DFT-r2SCAN predicts that LaYO$_{3}$ (P3m1) (remark: doubtful: it includes the strain energy of another functional's geometry) has a formation energy per atom of -3.79 eV/atom.

PBE0@PBE predicts that substitutional La on the Zr site (La$_\text{Zr}$) in Mg$_{2}$Zr$_{3}$O$_{8}$ (P6$_{3}$mc) (1 of 6 replaced) has a calculated maximum gap around the Fermi energy of 3.467 eV, a calculated energy of the lowest unoccupied state relative to the highest occupied state of 2.537 eV, a total spin moment per cell of 1 μB and a largest local spin magnetic moment μ$_{spin}$ of 0.262 μB.

HSE03 predicts that CdP$_{2}$ (I4$_{1}$22) has a calculated band gap of 1.30 eV. When CdP2 (P43212) is measured, the band gap is 2.02 eV (single crystal, 293 K).

PET-OMat-S (machine-learned potential) gives Ga$_{4}$AlAs$_{4}$Sb(100) surface (Imm2) (film thickness 6.2 Å) an E$_{surf}$ of 0.57 J m-2.

MACE-MPA-0 (machine-learned potential) predicts that BaPbCaWO$_{6}$ (I-4) (remark: doubtful: the cell and its end members may not have kept one structure) has a ΔH$_{mix}$ relative to Ba$_{2}$CaWO$_{6}$ (I4/m) and Pb$_{2}$CaWO$_{6}$ (I4/m) of 1.441 meV per atom.

DFT-PBEsol gives La2OSe2 (Pnma) a ρ of 6.130 g/cm^3, a mean nearest-neighbour (NN) spacing of 2.602 Å, a unit cell dimension a of 16.22 Å, a b of 4.144 Å, a unit-cell edge length c of 7.281 Å and a mean Se–neighbor distance (3 nearest neighbors) of 2.991 Å.

DFT-PBEsol gives LaCuOSe(100) surface (P4/nmm) (film thickness 4.0 Å) a mean nearest-neighbour (NN) spacing of 2.327 Å, a film thickness (nucleus to nucleus) of 3.045 Å and a shortest nearest-neighbor distance of 2.255 Å.

HSE06+D3(BJ) gives AgP$_{2}$(001) surface (P2$_{1}$/c) (film thickness 10.7 Å) (remark: doubtful: the step to a band edge, which was taken from another method's bands, may not hold here) an ionization potential (IP) of 5.40 eV.

DFT-PBEsol gives NbCd$_{3}$(111) surface (Pm-3m) (film thickness 12.2 Å) a mean nearest-neighbour (NN) spacing of 2.937 Å, a film thickness (nucleus to nucleus) of 9.966 Å and a shortest nearest-neighbor distance of 2.877 Å.

DFT (LDA) gives TiAl(100) surface (P4/nmm) (film thickness 5.6 Å) (remark: doubtful: it includes the strain energy of another functional's geometry) an E$_{surf}$ of 1.69 J m-2.

DFT-r2SCAN gives LaYLuScO$_{6}$ (R3) a CBM effective mass of 0.62 m_e.

HSE06@PBE predicts that the (0001) surface of β-Ge3N4 (P63/m) (6.2 Å film) has an ionization potential (IP) of 7.07 eV.

AM05 gives Cl substituting for O (site 2 of 2) in BaSr2Ti3O9 (P-3m1) (1 in 18) (remark: doubtful: it includes the strain energy of another functional's geometry) a ΔE$_{sub}$ of 3.21 eV.

vdW-DF-C09 gives a 2D sheet of CdGeI$_{4}$ (Pm) (1-layer) an ionization potential (IP) of 5.92 eV.

PW91 gives ScAu$_{2}$(100) surface (I4/mmm) (film thickness 8.8 Å) a calculated band gap of 0.00 eV.

DFT-PBE predicts that CdSnP$_{2}$ chalcopyrite (remark: doubtful: the gap is so narrow that the bands may be inverted) has a CBM effective mass of 0.03 m_e. When it is measured, the electron mass is 0.035 m_e (density-of-states).